First-principles data

Q: What does DFT-PBE give for W (Im-3m)?
A: The atomic volume is 16.2 A^3/atom.
In experiments on it, the volume is 15.85 Å³/atom (diffraction).

Q: What does DFT-PBE give for A15 niobium-germanium?
A: The atomic volume is 17.2 A^3/atom.
In experiments on Nb3Ge (Pm-3n), the volume is 17.25 Å³/atom (diffraction).